Simulation summary

PET-OMat-S (machine-learned potential) run on Pb3HgSe4 in R-3m, #166 finished: formation energy from the elements = -0.42 eV/atom
PBE run on In6S7 in P21/m (remark: doubtful: it includes the strain energy of another functional's geometry) finished: formation energy from the elements = -0.53 eV/atom
PBEsol run on rock-salt YAs in Fm-3m, #225 finished: formation energy from the elements = -1.59 eV/atom; vs observed: formation enthalpy -324 kJ/mol (298 K, thermochemical tables)
PBEsol run on In2O3 in Pbcn, #60 (remark: doubtful: it includes the strain energy of another functional's geometry) finished: formation energy from the elements = -1.58 eV/atom; vs observed: In2O3 (cubic, Ia-3): formation enthalpy -925.79 kJ/mol, or -1.919 eV/atom (298.15 K)